- wurtzite lithium chloride: LDA (remark: without LO-TO splitting) highest-frequency Γ mode without LO–TO splitting 392 cm⁻¹ [experimental value: LiCl (Fm-3m): highest zone-centre phonon = 201 cm⁻¹ (film, far-infrared transmission)]
- tetragonal FeAu9Cu2 (P4/mmm, no. 123): PET-OMat-S (machine-learned potential) (remark: without LO-TO splitting) highest-frequency Γ mode without LO–TO splitting 153 cm⁻¹
- hexagonal TaMo2 (P63/mmc, no. 194): GGA-PBEsol (remark: without LO-TO splitting) highest-frequency Γ mode without LO–TO splitting 350 cm⁻¹
- C18H10Cl2O2S2 (P-1), -3.6% uniaxial strain along [100]: PET-MAD-S 1.6+D3(BJ) (machine-learned potential) (remark: without LO-TO splitting) highest-frequency Γ mode without LO–TO splitting 3201 cm⁻¹
- orthorhombic Ga2In4AsSb5 (Pmm2, no. 25): MACE-MPA-0 (machine-learned potential) (remark: without LO-TO splitting) highest-frequency Γ mode without LO–TO splitting 215 cm⁻¹
- tetragonal Sc3Pd2Ag (P4/mmm, no. 123): MACE-MPA-0 (machine-learned potential) (remark: without LO-TO splitting) highest-frequency Γ mode without LO–TO splitting 192 cm⁻¹
- cubic Rh7Au (Fm-3m, no. 225): GGA-PBEsol (remark: without LO-TO splitting) highest-frequency Γ mode without LO–TO splitting 245 cm⁻¹
- triclinic C46H54Si2 (P-1, no. 2): HSE06+D3(BJ) (remark: doubtful: the cell isn't fully relaxed; without LO-TO splitting) highest-frequency Γ mode without LO–TO splitting 3250 cm⁻¹
- monoclinic Rb2Na2Au2SbP (Pm, no. 6): PET-MAD-S 1.6+D3(BJ) (machine-learned potential) (remark: without LO-TO splitting) highest-frequency Γ mode without LO–TO splitting 318 cm⁻¹
- triclinic C10H20MgO12 (P-1, no. 2), at a pressure of 1.5 GPa: rVV10 (remark: without LO-TO splitting) highest-frequency Γ mode without LO–TO splitting 3442 cm⁻¹
- HfNb2Si2C5 (R3m): PET-OMAD-S (machine-learned potential) (remark: without LO-TO splitting) highest-frequency Γ mode without LO–TO splitting 820 cm⁻¹
- 36H-SiC (P3m1): r²SCAN (remark: without LO-TO splitting) highest-frequency Γ mode without LO–TO splitting 972 cm⁻¹ [experimental value: SiC (3-layer polytype, F-43m): highest zone-centre phonon = 795 cm⁻¹ (Raman)]
- triclinic C3H6Cl6Si3 (P-1, no. 2), at a pressure of 0.5 GPa: rVV10 (remark: without LO-TO splitting) highest-frequency Γ mode without LO–TO splitting 3029 cm⁻¹
- Li7VO6 (R3): PET-OMat-S+D3(BJ) (machine-learned potential) (remark: without LO-TO splitting) highest-frequency Γ mode without LO–TO splitting 720 cm⁻¹
- orthorhombic KCaClBr2 (Cmcm, no. 63): GGA-PBEsol (remark: without LO-TO splitting) highest-frequency Γ mode without LO–TO splitting 241 cm⁻¹
- tetragonal carbon disulfide (P42/mnm, no. 136), at a pressure of 1 GPa: HSE06+D3 (remark: without LO-TO splitting) highest-frequency Γ mode without LO–TO splitting 1549 cm⁻¹ [experimental value: CS2 (Cmce) at ambient pressure: highest zone-centre phonon = 1530 cm⁻¹ (ATR infrared)]